Computed values

At the r²SCAN level, rhombohedral barium titanate [R3m] (external pressure of 10 GPa) shows a bulk modulus of 224 GPa. Experimentally, BaTiO3 (rhombohedral perovskite, R3m) has a bulk modulus of 124 GPa (175 K, high-pressure neutron powder diffraction).
According to MACE-MPA-0 (machine-learned potential), SrPbAlNbO6 [F-43m] has a bulk modulus of 162 GPa.
According to PET-OMAD-S (machine-learned potential), trigonal AlSc4InN6 [P3m1] has a bulk modulus of 196 GPa.
At the SevenNet-l3i5+D3(BJ) (machine-learned potential) level, monoclinic RbLiZn3O4 [Cm] shows a bulk modulus of 85 GPa.
According to GGA-PBEsol, rhombohedral Ba2SrAs2O8 [R-3m] has a bulk modulus of 81 GPa.
At the BEEF-vdW level, rhombohedral Ca2AuO2Br [R-3m] shows a bulk modulus of 55 GPa.
According to GGA-PBEsol, orthorhombic Sr2CuGa3 [Pmm2] has a bulk modulus of 41 GPa.
At the GGA-PBEsol level, monoclinic Ag2In2Se3Te [C2] shows a bulk modulus of 51 GPa.